RhCuAl6 in Fm-3m
functional: DFT-r2SCAN
D_calc: 4.715 g/cm³
average nearest-neighbour interatomic distance: 2.734 Å
a: 7.734 Å
avg. NN distance at the Rh site (12 neighbors): 2.734 Å

In3Al2P4Sb in R3m
functional: r2SCAN+rVV10
hole effective mass mh* harmonically averaged over directions: 0.268 m_0

GaTeH in P-1
functional: r2SCAN+rVV10
atomic volume: 25.4 A^3/atom

tetragonal SrTiO3 in I4/mcm
functional: DFT-HSE06
computed VBM–CBM gap: 3.37 eV
experiment: band gap 3.22 eV (perovskite, single crystal, 8 K, photoluminescence)

Mo2Rh in Cmme
functional: DFT-PBEsol
density of states within about 0.2 eV of the Fermi energy: 0.795 states/eV per atom
ħω_p (directional average): 6.207 eV
directionally averaged resistivity–mean free path product: 7.703 10⁻¹⁶ Ω m²

SrHfP2O8 in P-3m1
functional: TM
computed Eg (direct): 4.449 eV

W5Fe in P4/mmm
functional: DFT-r2SCAN
net magnetization: 0.40 μB per atom

Mo3IrRhAl3 in P3m1
functional: DFT-HSE06
remark: doubtful: the average over energy may be far from the value at the Fermi level itself, and can even change the other way
density of states within about 0.2 eV of the Fermi energy: 0.465 states/eV per atom

InGa2P2Sb in Imm2, -2.25% uniaxial strain along [010], other dimensions held
functional: DFT-HSE06
lowest q = 0 optical phonon frequency ν_opt (minus sign if imaginary): 51.65 cm⁻¹

PdIn in Pm-3m
functional: DFT (LDA)
density of states within about 0.4 eV of the Fermi energy: 0.336 states/eV per atom

ordered In0.5Ga0.5Se in P3m1, +4.5% shear strain between [11-20] and [0001]
functional: BEEF-vdW
remark: without LO-TO splitting
highest Γ-point phonon frequency: 253 cm⁻¹

rutile chromium dioxide in P4_2/mnm
functional: PBEsol+DMFT
remark: not the ground state
largest long-lived d-shell local moment in the paramagnetic state: 1.924 Bohr magnetons
max. instantaneous d moment: 2.362 Bohr magnetons

MgCdGe2As4 in I-4, -1% uniaxial strain along [100]
functional: DFT-PBEsol
atomic volume: 24.7 A^3/atom

Ag2InSn in Amm2
functional: SG4
atomic volume: 20.6 A^3/atom

ordered RhZn0.5Mg0.5 in P4/mmm
functional: MS-PBEl
atomic volume: 14.2 A^3/atom

Al6As5Sb in P3m1
functional: DFT-PBEsol
C13: 34.10 GPa
C33: 140.9 GPa
C44: 28.96 GPa
isotropic Poisson ratio (VRH): 0.275
calculated Vickers hardness (empirical relation): 5.435 GPa
polycrystalline longitudinal elastic wave velocity vl: 5.509 km s⁻¹